DFT results

Crystal & Space group & Case & Theory & Remark & Result & lab value \\
\hline
TiO2 & P6222 & - & LDA & - & wavenumber of the lowest-lying optical phonon at the Brillouin zone centre (negative if imaginary) -30.68 1/cm & - \\
BBe2F2O3Rb & R32 & - & PBEsol & - & ε(0) 5.2 & - \\
wurtzite MgTe & - & +0.8% uniaxial strain along [0001] & PBE & - & theoretical energy gap 2.34 eV & unstrained MgTe (β, wurtzite, P63mc): band gap = 3.49 eV (direct) \\
beta-I3In & - & -1.5% biaxial strain in the (001) plane & r²SCAN+D3(BJ) & - & longest In bond length in the first coordination shell 2.860 Å; out-of-plane strain normal to (001) 1.495 % & - \\
InN7Sc4Y2 & Cm & - & LDA & - & reciprocal of the direction-averaged inverse hole effective mass 0.517 m_e & - \\
Nb3WS8 & Imm2 & - & PBE+D3(BJ) & - & formation energy per atom -1.10 eV atom⁻¹ & - \\
Ca2O6TaTl & P4/mmm & - & HSEsol & - & theoretical smallest direct gap 4.073 eV & - \\
cubic OV & - & - & r2SCAN & not the ground state & average DOS within approximately ±0.2 eV of the Fermi level 0.340 states/eV per atom; average Fermi velocity 1.635 10⁵ m/s; spin polarisation near the Fermi level 64.43 %; largest on-site spin moment 2.603 Bohr magnetons & - \\
hexagonal Gd2O3 & - & -3% uniaxial strain along [11-20] & r2SCAN & - & net spin moment 2.80 Bohr magnetons per atom & - \\
In5P2As3 & Imm2 & - & PBEsol & - & volume 26.9 Å^3/atom & - \\
Al2FeRh & Fm-3m & - & PBEsol & - & average Fermi velocity 3.933 10⁵ m/s; Voigt–Reuss–Hill shear modulus 115.3 GPa; aggregate Young's modulus Y (VRH) 290.2 GPa; elastic constant C11 331.1 GPa; elastic constant C12 135.2 GPa; elastic constant C44 128.5 GPa & - \\
GeAsSe & - & sheet, -1% uniaxial strain in its plane, at right angles to a shortest lattice vector & PBE & - & ionization potential 5.66 eV & - \\
Co2NiRu3 & P-3m1 & - & PBE & - & D_calc 10.63 g/cm^3; average distance from each atom to its closest neighbor 2.444 Å; lattice parameter along the a axis 4.124 Å; cell parameter along the c axis 5.088 Å; average distance from the Ru site to its 8 nearest neighbors 2.556 Å & - \\
KNb2O6Sc & P4/mmm & - & PBE & - & average DOS within approximately ±0.2 eV of the Fermi level 0.537 states/eV per atom & - \\
Mg2Mn2O9Ta2 & P-3c1 & - & PBE+U & - & largest on-site spin moment 4.610 Bohr magnetons & - \\
SnGe2SiO8 & P2/m & - & GW (G0W0 from PBEsol) & - & theoretical smallest direct gap 3.775 eV & - \\
Ni2In-type CoGeMn & - & +1.6% biaxial strain in the (0001) plane & PBE & - & net spin moment 1.05 Bohr magnetons per atom & CoGeMn (hexagonal Ni2In-type, P63/mmc): saturation moment per atom = 0.9267 μB (literature measurement) \\
ordered Ga1.5In0.5O3 & R3 & - & MACE-MPA-0 (machine-learned potential) & - & formation energy per atom -1.90 eV atom⁻¹ & - \\
Co2GaLiO4 & C2/m & - & PET-OMAD-S (machine-learned potential) & - & volume 9.7 Å^3/atom & - \\
Sc4InN5 & R-3m & - & LDA & - & theoretical energy gap 0.36 eV & - \\
AuMg3 & P6_3/mmc & - & revPBE & doubtful: the k-mesh, or the interpolation on it, may be too coarse & electronic density of states at the Fermi level N(E_F) 0.264 states/eV per atom & - \\
AsLiO6Zr2 & P4/mmm & - & PBE & - & effective mass of electrons 0.43 m_e & - \\
L11 CoPt & R-3m & - & PBE & - & D_calc 15.49 g/cm^3; average distance from each atom to its closest neighbor 2.657 Å; lattice parameter along the a axis 2.704 Å; cell parameter along the c axis 12.90 Å; average distance from the Co site to its 12 nearest neighbors 2.681 Å & CoPt (P4/mmm): density = 15.5 g/cm³ (equiatomic permanent-magnet alloy) \\
Cs2ClBr & P4/mmm & +2.4% biaxial strain in the (001) plane & HSE06 & - & theoretical energy gap 5.79 eV & - \\